Simulation summary

formula; symmetry; case; theory; remark; result; experiment
Cs2AgGaCl6; P4/mmm; at p = 1 GPa; GGA-PBEsol; -; "lattice parameter a 5.015 angstrom; lattice parameter c 10.22 angstrom; mass density 4.240 g/cm³; mean nearest-neighbour distance 2.640 angstrom; minimum distance from Ag to its nearest neighbors 2.508 angstrom; largest Ag–ligand distance in the first coordination shell 2.508 angstrom"; -
InAlO3; R3m; -; DFT-LDA; -; mean atomic volume 10.6 Å³/atom; -
Si8C7Ge; P3m1; at p = 4 GPa; rev-vdW-DF2; -; mean atomic volume 11.5 Å³/atom; -
RhCuAl4; I422; -; BLYP; -; calculated band gap 0.00 eV; -
SnSi2O6; C222; -; rigid-ion Morse (force field); -; mean atomic volume 16.8 Å³/atom; -
MnCoSeTe; P3m1; +1.5% uniaxial strain along [0001]; r²SCAN; -; "DOS near EF (about ±0.2 eV) 0.432 states/eV per atom; mean magnitude of the group velocity on the Fermi surface 4.063 10⁵ m/s; spin polarization near EF 37.43 %; highest spin moment of any atom 4.094 μ_B"; -
Pb3SnTe4; P4/mmm; -2.4% biaxial strain in the (001) plane; GGA-PBE; -; mean in-plane stress σ∥ (positive = tensile) -3.247 GPa; -
3C-silicon carbide; -; -; SevenNet-0 (machine-learned potential); -; mean atomic volume 10.5 Å³/atom; volume 10.35 Å³/atom (diffraction)
ScGaInAlO6; Cm; -; TASK; -; conduction-band effective mass 0.42 mₑ; -
MgZnO2; R-3m; -; GGA-PBEsol; -; lowest zone-center optical phonon frequency (negative if imaginary) 165.1 cm⁻¹; -
BiFe2AlO6; R3; -; r²SCAN; -; "lattice parameter a 5.217 angstrom; lattice parameter c 13.95 angstrom; mass density 6.725 g/cm³; mean nearest-neighbour distance 1.970 angstrom"; -
Sc7InN8; Cmmm; -; r²SCAN; -; "lattice parameter a 6.393 angstrom; b 18.15 angstrom; lattice parameter c 3.206 angstrom; mass density 4.835 g/cm³; mean nearest-neighbour distance 2.241 angstrom"; -
Ba2SbNbO6; P4/mmm; -; MACE-MPA-0 (machine-learned potential); -; mean atomic volume 15.5 Å³/atom; -
zinc aluminate spinel; -; -2.4% (001) biaxial strain; rSCAN; -; conduction-band effective mass 0.38 mₑ; -
InGaSb2; P3m1; [11-20], [1-100] shear strain component = +1.5%; DFT-LDA; -; lowest zone-center optical phonon frequency (negative if imaginary) 31.27 cm⁻¹; -
HfCd2; P63/mmc; -2% (0001) biaxial strain; PET-MAD-S 1.6 (machine-learned potential); -; "E_strain 12.05 meV per atom; mean in-plane stress σ∥ (positive = tensile) -4.867 GPa"; -
tungsten diarsenide; I4/mmm; -; DFT-LDA; -; mean atomic volume 17.4 Å³/atom; -
TaCr5N6; P-6m2; -; vdW-DF-cx; -; mean atomic volume 8.5 Å³/atom; -
fluorite hafnium dihydride; -; -; GGA-PBE; without LO-TO splitting; ω_max(Γ) 1259 cm⁻¹; -
NbMoN2; P-3m1; -; PET-MAD-S 1.6 (machine-learned potential); -; "G_VRH 193.7 GPa; E_Hill 478.1 GPa; C11 469.7 GPa; C12 175.8 GPa; C13 202.5 GPa; C33 629.6 GPa"; -
Ca2AlTaO6; P4/mmm; -; GGA-PBEsol; -; hole effective mass (harmonic mean over directions) 1.166 mₑ; -
CsRbClI; P4mm; -3.6% biaxial strain in the (001) plane; optB88-vdW; -; "E_strain 15.45 meV per atom; mean in-plane stress σ∥ (positive = tensile) -1.512 GPa"; -
Li2TaNbO6; R3; at p = 8 GPa; GW (G0W0@PBE); -; calculated lowest direct bandgap 5.284 eV; -
TaMoS4; Pm; -; vdW-DF-cx; -; mean atomic volume 17.9 Å³/atom; -
Fe2AlB2; Cmmm; -; AM05; -; net magnetic moment μ 0.48 Bohr magnetons per atom; net moment 0.48 μB/atom (at 2 K, by magnetometry, on a single crystal)
LiFeO2; C2/m; -; SevenNet-0 (machine-learned potential); doubtful: it relaxed to a cell whose proportions differ from the given one's by over 8%; Debye characteristic temperature from elastic data 559.0 K; LiFeO2 (alloy, Fm-3m): Debye temperature 592 K (calorimetric, T³ term of low-temperature heat capacity)
VTaSe4; P-6m2; -1.6% (0001) biaxial strain; PBE+D3(BJ); -; mean atomic volume 19.4 Å³/atom; -
TaCrN2; Imm2; -; GGA-PBEsol; -; "DOS near EF (about ±0.2 eV) 0.579 states/eV per atom; mean magnitude of the group velocity on the Fermi surface 2.558 10⁵ m/s; spin polarization near EF 16.90 %; highest spin moment of any atom 0.206 μ_B"; -
Zr3Ti3Hg2; R32; +2% (10-10) biaxial strain; vdW-DF-C09; -; "DOS near EF (about ±0.2 eV) 0.768 states/eV per atom; E_strain 10.93 meV per atom; mean in-plane stress σ∥ (positive = tensile) 4.192 GPa"; -
Sc2InAlN4; R3m; +0.5% (0001) biaxial strain; GGA-PBEsol; -; conduction-band effective mass 0.44 mₑ; -
In2Ga3AlP6; Cm; -; GFN1-xTB (tight binding); -; mean atomic volume 21.1 Å³/atom; -
Rb2GeS3; C2/m; +1.5% (001) biaxial strain; PET-OMat-S (machine-learned potential); -; "E_strain 1.223 meV per atom; mean in-plane stress σ∥ (positive = tensile) 0.383 GPa"; -